Calculated properties

| compound | space group | system | method | remark | result | experiment |
|---|---|---|---|---|---|---|
| Ir2CrNa2S6 | #12 | iridium-193 Mössbauer spectra | r²SCAN | - | quadrupole splitting ΔEQ of Ir 1.49 mm/s; zz component of the Ir electric-field-gradient tensor in its principal axis system 8.88 ×10²¹ V/m²; asymmetry parameter of the electric field gradient at Ir 0.74 | - |
| OsErB4 | #55 | - | r²SCAN | - | zz component of the Os electric-field-gradient tensor in its principal axis system 6.72 ×10²¹ V/m²; asymmetry parameter of the electric field gradient at Os 0.57; Os NQCC (absolute value) 140 MHz; highest zero-field quadrupole resonance frequency of the Os nuclei 73.6 MHz | - |
| K2ZnCr4O14·2H2O | #2 | hole carriers | HSE06 with spin–orbit coupling | The holes are so heavy that they may hop rather than move in bands, which the calculation assumes | Seebeck coefficient (1e+18 cm⁻³ doping, 900 K) 832 μV K⁻¹; Seebeck coefficient (1e+19 cm⁻³ doping, 900 K) 634 μV K⁻¹; Seebeck coefficient (1e+20 cm⁻³ doping, 900 K) 436 μV K⁻¹; Seebeck coefficient (1e+21 cm⁻³ doping, 900 K) 238 μV K⁻¹ | - |
| FeNbB2 | #62 | - | r2SCAN with spin–orbit coupling | - | m_orb(Fe) for M ∥ a 0.049 Bohr magnetons | - |
| beta-WO3 | #60 | point defect Sb_W, in the growth that favours it most | r2SCAN with HSE06 band edges | - | formation energy E_f of the defect with charge 0 for a Fermi level at the top of the valence band 2.20 eV; formation energy E_f of the defect with charge -1 for a Fermi level at the top of the valence band 3.03 eV | - |
| InS | #194 | - | r2SCAN with spin–orbit coupling | - | Sa (undoped, 600 K) -916 μV K⁻¹; Seebeck tensor component Scc at 600 K without doping 11 μV K⁻¹; Seebeck tensor component Scc at 900 K without doping 13 μV K⁻¹ | - |
| Al3FeZr3Ge2 | #189 | - | r2SCAN with spin–orbit coupling | - | orbital magnetic moment of zirconium with spins along c -0.007 Bohr magnetons; orbital magnetic moment of iron with spins along c 0.045 Bohr magnetons; m_orb(Fe) for M ∥ [210] 0.039 Bohr magnetons | - |
| AlKP4O12 | #12 | at 300 K | r²SCAN | - | lattice thermal conductivity along the a axis 2.4 W/m-K; κL along b 1.3 W/m-K; lattice thermal conductivity along the c axis 2.5 W/m-K | - |
| Al3ScC3 | #194 | - | r2SCAN with spin–orbit coupling | The undoped crystal's own electrons and holes change the coefficient by 10 μV/K or more up to 10¹⁹ per cm³ at 600 K and up to 10²⁰ at 900 K, and the second set's often at heavier doping and lower temperature too. Those values, of which some even have their sign reversed, hang on the gap, and on giving electrons and holes the same relaxation time. r2SCAN usually makes a gap too narrow. HSE06 gives these bands a gap of 0.74 eV | Sa (undoped, 300 K) -434 μV K⁻¹; Sa (undoped, 600 K) -299 μV K⁻¹; Sa (undoped, 900 K) -245 μV K⁻¹; Seebeck tensor component Scc at 300 K without doping 424 μV K⁻¹; Seebeck tensor component Scc at 600 K without doping 259 μV K⁻¹; Seebeck tensor component Scc at 900 K without doping 207 μV K⁻¹ | - |
| CdAg2F6 | #2 | - | r²SCAN | - | electron effective mass at 6° from [10−1] 10 m0; electron effective mass at 29° from the normal to the bc plane 29 m0 | - |
| IrK2F6 | #164 | iridium-193 Mössbauer spectra | r²SCAN | - | quadrupole splitting ΔEQ of Ir 6.78 mm/s; zz component of the Ir electric-field-gradient tensor in its principal axis system 44.0 ×10²¹ V/m²; asymmetry parameter of the electric field gradient at Ir 0.00 | - |
| OsNbB | #55 | osmium-189 Mössbauer spectra | r²SCAN | - | ⟨δ⟩ relative to a ¹⁸⁹Ir Mössbauer source -0.26 mm/s | - |
| SnMnSc2C | #123 | - | r2SCAN with spin–orbit coupling | - | orbital magnetic moment of manganese with spins along c 0.021 Bohr magnetons; m_orb(Mn) for M ∥ a 0.009 Bohr magnetons | - |
| La12Co6Cu | Im-3 | - | r2SCAN with spin–orbit coupling | - | magnetocrystalline anisotropy energy per unit volume 0.13 MJ/m³; E_MCA 0.072 meV per magnetic atom | - |
| Pt2BaS3 | #92 | - | r2SCAN with spin–orbit coupling | The undoped crystal's own electrons and holes change the coefficient by 10 μV/K or more up to 10¹⁸ per cm³ at 900 K, and the second set's often at heavier doping and lower temperature too. Those values hang on the gap, and on giving electrons and holes the same relaxation time. r2SCAN usually makes a gap too narrow | Sa (undoped, 900 K) -41 μV K⁻¹ | - |
| AuZrSc2N | #123 | - | r²SCAN | - | zz component of the Au electric-field-gradient tensor in its principal axis system 1.35 ×10²¹ V/m²; asymmetry parameter of the electric field gradient at Au 0.00; Au NQCC (absolute value) 17.9 MHz; highest zero-field quadrupole resonance frequency of the Au nuclei 8.94 MHz | - |
| FeOCl-type TiNBr | - | point defect Br_N, in equilibrium with the phases into which the crystal would decompose | r2SCAN+rVV10 with HSE06 band edges | further charges may be stable | formation energy with the Fermi level at midgap 0.75 eV | - |
| Al2BaGe2O8 | #15 | point defect Ge_Al, site 8f at 0.08 0.13 0.53 | r2SCAN with HSE06 band edges | - | zero-phonon line (ZPL) for hole capture at q = -1 4.49 eV; dFC (hole capture, initial charge state -1) 1.88 eV; average vibrational quantum for hole capture by a center of charge -1 46 meV; Huang–Rhys factor (lower bound) for hole capture in the -1 charge state 40.5; classical barrier ΔEb for non-radiative hole capture in the -1 charge state 0.91 eV; PL band maximum ħω_max for radiative capture of a VBM hole in charge state -1 2.61 eV | - |
| Ga2GeO4 | #40 | - | r²SCAN | - | root-mean-square displacement of gallium atoms along a at 298 K 0.088 Å; rms displacement of Ga along the b axis at 298 K 0.096 Å; square root of the c-axis mean-square displacement (MSD) of Ga at 298 K 0.076 Å; root-mean-square displacement of germanium atoms along a at 298 K 0.093 Å; rms displacement of Ge along the b axis at 298 K 0.092 Å; square root of the c-axis mean-square displacement (MSD) of Ge at 298 K 0.088 Å | - |
| Ca3BO3P | #194 | hole carriers | HSE06 with spin–orbit coupling | - | Seebeck coefficient (1e+18 cm⁻³ doping, 900 K) 862 μV K⁻¹; Seebeck coefficient (1e+19 cm⁻³ doping, 900 K) 664 μV K⁻¹; Seebeck coefficient (1e+20 cm⁻³ doping, 900 K) 465 μV K⁻¹; Seebeck coefficient (1e+21 cm⁻³ doping, 900 K) 266 μV K⁻¹ | - |
| In4IrCa | #51 | hole carriers | HSE06 with spin–orbit coupling | - | Seebeck coefficient (1e+18 cm⁻³ doping, 900 K) 4 μV K⁻¹; Seebeck coefficient (1e+19 cm⁻³ doping, 900 K) 4 μV K⁻¹; Seebeck coefficient (1e+20 cm⁻³ doping, 900 K) 3 μV K⁻¹; Seebeck coefficient (1e+21 cm⁻³ doping, 900 K) 0 μV K⁻¹ | - |
| Mn6CaAs4 | #187 | - | r2SCAN with spin–orbit coupling | - | magnetocrystalline anisotropy energy per unit volume -0.023 MJ/m³; E_MCA -0.0045 meV per magnetic atom | - |
| ErPt3 | Pm-3m | - | PBE0 | - | ΔEf -1.19 eV/atom | formation enthalpy -370 kJ/mol (by direct synthesis calorimetry) |
| Sn2ZnAu | #160 | - | r²SCAN | - | zz component of the Au electric-field-gradient tensor in its principal axis system 9.39 ×10²¹ V/m²; asymmetry parameter of the electric field gradient at Au 0.01; Au NQCC (absolute value) 124 MHz; highest zero-field quadrupole resonance frequency of the Au nuclei 62.1 MHz | - |
| Sc2N | #166 | - | r²SCAN | - | ρλ figure of merit along the worst transport axis 149 ×10⁻¹⁶ Ω m² | - |
| C10H16Eu2Mo4N2O22 | #1 | - | r2SCAN+U+rVV10 | - | crystallographic density Dx 3.49 g/cm³ | - |
| InPt9Mn2 | #123 | - | r2SCAN with spin–orbit coupling | - | orbital magnetic moment of manganese with spins along c 0.024 Bohr magnetons; m_orb(Mn) for M ∥ a 0.026 Bohr magnetons | - |
| CoLa2S | #63 | - | r2SCAN with spin–orbit coupling | - | magnetocrystalline anisotropy energy per unit volume 0.24 MJ/m³; E_MCA 0.15 meV per magnetic atom | - |
| RhBiS | #198 | - | GW (G0W0@r2SCAN) | - | calculated minimum direct band gap 1.11 eV; calculated SOC-corrected band gap 0.62 eV; calculated spin-orbit-corrected direct band-gap energy 0.96 eV | - |
| TiIrGe | Pnma | - | r²SCAN | - | Ir NQCC (absolute value) 120 MHz; highest zero-field quadrupole resonance frequency of the Ir nuclei 63.5 MHz | - |
| Ni2Pt | Immm | - | r2SCAN with spin–orbit coupling | - | orbital magnetic moment of nickel with spins along c 0.036 Bohr magnetons; orbital magnetic moment of platinum with spins along c 0.109 Bohr magnetons; m_orb(Ni) for M ∥ a -0.002 Bohr magnetons | - |
| LuPd(110) (Pm-3m)/Ni3S2(01-12) (R32) | - | - | r2SCAN+rVV10 | - | ideal work of separation (W_sep) 2.52 J m-2; contact potential difference (CPD) -1.68 eV | - |